Simulation summary

[MACE-MPA-0 (machine-learned potential)] tetragonal Fe2GaAl [P4/mmm, #123]: ΔHf = -0.19 eV atom⁻¹
[PBEsol] rhombohedral TaVCN [R3m, #160]: ΔHf = -0.89 eV atom⁻¹
[r2SCAN] NbMoSe4, 2D sheet (remark: doubtful: it includes the strain energy of another functional's geometry): ΔHf = -0.83 eV atom⁻¹
[PBE+D3] monoclinic BiSbSe2I2 [P21/m, #11]: ΔHf = -0.51 eV atom⁻¹
[LDA] hexagonal NbReS4 [P-6m2, #187] (remark: doubtful: it includes the strain energy of another functional's geometry): ΔHf = -0.87 eV atom⁻¹
[r2SCAN] Sr2RuTaO6 [P4/mmm]: ΔHf = -2.75 eV atom⁻¹
[SevenNet-0+D3(BJ) (machine-learned potential)] orthorhombic LaLuAl2O6 [Pmma, #51], Pmma ordering, 67% unlike pairs: ΔHf = -3.43 eV atom⁻¹
[PBE] orthorhombic Ge2N2O [Cmc21, #36]: ΔHf = -0.50 eV atom⁻¹
[PBEsol] rhombohedral CuZnO2 [R3m, #160]: ΔHf = -0.96 eV atom⁻¹
[PET-OMat-S (machine-learned potential)] orthorhombic Ag4Cu3In3 [Amm2, #38]: ΔHf = 0.10 eV atom⁻¹
[PBEsol] orthorhombic Pb2ZrTiO6 [Pmm2, #25]: ΔHf = -2.45 eV atom⁻¹
[r2SCAN+rVV10] orthorhombic Ir2B3C [Pmn21, #31] (remark: doubtful: it includes the strain energy of another functional's geometry): ΔHf = 0.11 eV atom⁻¹
[PBE+D3] tetragonal AgGa2S4 [I4/mmm, #139] (remark: doubtful: it includes the strain energy of another functional's geometry): ΔHf = 0.02 eV atom⁻¹
[LDA] monoclinic Hg2ZnS2Se [Cm, #8]: ΔHf = -0.41 eV atom⁻¹
[SevenNet-0 (machine-learned potential)] Ba3CaMg2B3O9F3 [R3]: ΔHf = -3.01 eV atom⁻¹
[PBE] orthorhombic TlNbO4 [Cmmm, #65]: ΔHf = -1.85 eV atom⁻¹
[MACE-MPA-0 (machine-learned potential)] klockmannite CuSe [P63/mmc], started as P63/mmc (remark: doubtful: it includes the strain energy of another functional's geometry): ΔHf = -0.13 eV atom⁻¹ [lab value: formation enthalpy -39.6 kJ/mol (at 298 K, by calorimetry)]
[PBEsol] orthorhombic Pb2ZrNbO6 [Pmm2, #25]: ΔHf = -2.26 eV atom⁻¹
[r2SCAN] orthorhombic Ba2TiPbO6 [Amm2, #38] (remark: doubtful: it includes the strain energy of another functional's geometry): ΔHf = -2.68 eV atom⁻¹
[PET-OMAD-S (machine-learned potential)] monoclinic HfNbN2 [C2/m, #12], C2/m-ordered: ΔHf = -1.59 eV atom⁻¹
[PBE] trigonal TaV2CN2 [P3m1, #156]: ΔHf = -0.80 eV atom⁻¹
[optB88-vdW] cotunnite-type ZrO2 [Pnma] (remark: doubtful: it includes the strain energy of another functional's geometry): ΔHf = -3.72 eV atom⁻¹ [lab value: ZrO2 (monoclinic, P21/c): formation enthalpy -1100.6 kJ/mol (298 K)]
[LDA] trigonal WMoS2Se2 [P3m1, #156] (remark: doubtful: it includes the strain energy of another functional's geometry): ΔHf = -0.92 eV atom⁻¹
[PBE] tetragonal Au2InSn2Sb [P-4m2, #115]: ΔHf = -0.11 eV atom⁻¹
[PET-OMat-S (machine-learned potential)] cubic NbW [Pm-3m, #221]: ΔHf = -0.01 eV atom⁻¹
[PBE] triclinic Mg3CdGe2Si2N8 [P1, #1]: ΔHf = -0.84 eV atom⁻¹
[PBEsol] tetragonal LuTaO4 [P-4m2, #115]: ΔHf = -3.25 eV atom⁻¹
[SevenNet-0 (machine-learned potential)] tetragonal Mg2SnSiAs4 [I-4, #82]: ΔHf = -0.32 eV atom⁻¹
[PBE] trigonal YScMn2O6 [P-3m1, #164] (remark: doubtful: it includes the strain energy of another functional's geometry): ΔHf = -2.56 eV atom⁻¹
[LDA] trigonal TiCoNiSi6 [P3m1, #156] (remark: doubtful: it includes the strain energy of another functional's geometry): ΔHf = -0.49 eV atom⁻¹
[PBE+D3] AuAgZn2 [Fm-3m]: ΔHf = -0.24 eV atom⁻¹
[r2SCAN] monoclinic TaNbVSi6 [P2, #3] (remark: doubtful: it includes the strain energy of another functional's geometry): ΔHf = -0.46 eV atom⁻¹